Computed values

cubic Hg₃S₂F₂ (I2₁3); DD-r2SCANH with spin-orbit coupling; excess of the least direct gap over the band gap by DD-r2SCANH: 0.16 eV
rhombohedral NaY₄C₂H (R-3m); r2SCAN+rVV10; largest atomic moment: 0.08 μB; magnetisation: 0.05 T; size of the spin polarisation at Fermi level: 19 %; lead of parallel spins over the best other order: 16 meV per magnetic atom
tetragonal Cu₃PS₄ (I-42m); r²SCAN; volume: 17.2 Å³/atom; vs measured: Cu3PS4 (Pmn21): volume 17.52 Å³/atom (diffraction)
tetragonal BaAuH (P4/nmm); r2SCAN+rVV10; energy of formation: -0.60 eV/atom
LiInO2 (I41/amd); r²SCAN; hole mass in the heaviest direction: 44.148 mₑ; holes' distance to the next band at their edge: 0.20 eV
cubic OsIr₇Al₈ (Pm-3m); r²SCAN; energy of formation: -1.01 eV/atom
KBaAlF6 (P3m1); r²SCAN; energy of formation: -3.87 eV/atom
tetragonal NbMoN (P4/nmm); GGA-PBEsol; phonon-limited resistivity at 300 K: 12.5 μΩ cm
monoclinic CsBr₄Cl (P2₁/m); r2SCAN+rVV10; density: 3.90 g/cm³; energy above competing phases: 15 meV/atom; cohesive energy: 2.14 eV/atom
triclinic YBr₃(ClO₂)₂ (P-1); HSE; calculated band gap: 2.50 eV
rhombohedral Ba₄ZrO₆ (R-3c); HSE; calculated least direct gap: 4.58 eV
tetragonal CuFe₂InSe₄ (I-42m); r2SCAN, at 0 K, by one route; spontaneous polarisation: 0.0 μC/cm²
HgSO4 (Pmn21); HSE; calculated least direct gap: 3.72 eV
rhombohedral Sr₄Se₃S (R-3m); r2SCAN+rVV10; energy of formation: -2.41 eV/atom
ilmenite-type TiSnO₃ (R-3), start: r²SCAN; GW (G₀W₀@r2SCAN); calculated band gap: 2.45 eV; vs measured: band gap 1.82 eV (powder, diffuse reflectance)
orthorhombic Si₂H₂Te (Cmcm); HSE; calculated band gap: 0.95 eV
Cs₂AgSbCl₆ double perovskite; an optimally tuned hybrid (PBE-based, with a spin-orbit correction); calculated excess of the least direct gap over the band gap, by the optimally tuned hybrid: 1.07 eV
CaSc2S4 (C2/m), temperature: 300; Boltzmann equation in PET-MAD, on a structure that the potential relaxed and DFT didn't; share of the lattice thermal conductivity that is tunnelling between modes at 300 K by the Boltzmann equation in a learned potential: 7 %; free path beyond which half of the heat is carried at 300 K by the Boltzmann equation in a learned potential: 19.1 nm
tetragonal CaRu₂Al₂B (P4/mmm); a learned potential, on a structure that the potential relaxed and DFT didn't; volume by a learned potential, on a structure that it relaxed and DFT didn't: 16.00 Å³ per atom; formation energy by a learned potential, on a structure that it relaxed and DFT didn't: -0.481 eV per atom; energy above rivals by a learned potential, on a structure that it relaxed and DFT didn't: 46 meV per atom
TiTa2C2 (R-3m); r²SCAN; lowest optical vibration at Γ: 104 cm⁻¹; highest vibration at Γ, without the longitudinal shift: 668 cm⁻¹
tetragonal Sc₂HfSnB (P4/mmm); r²SCAN; net moment: 0.00 μB/atom
CaCu5-type YCu₅ (P6/mmm); r²SCAN; width of the hyperbolic range of photon energy: 0.00 eV; chroma C*: 10; lightness L*: 83; redness a*: 1; yellowness b*: 10; least plasma energy over polarisations: 4.90 eV
tetragonal Sr₂IrNbO₆ (I4/m); HSE; calculated band gap: 2.60 eV
orthorhombic WOI₃ (Immm); r2SCAN, of the electrons alone, at long wavelengths; refractive index: 2.971; birefringence: 1.196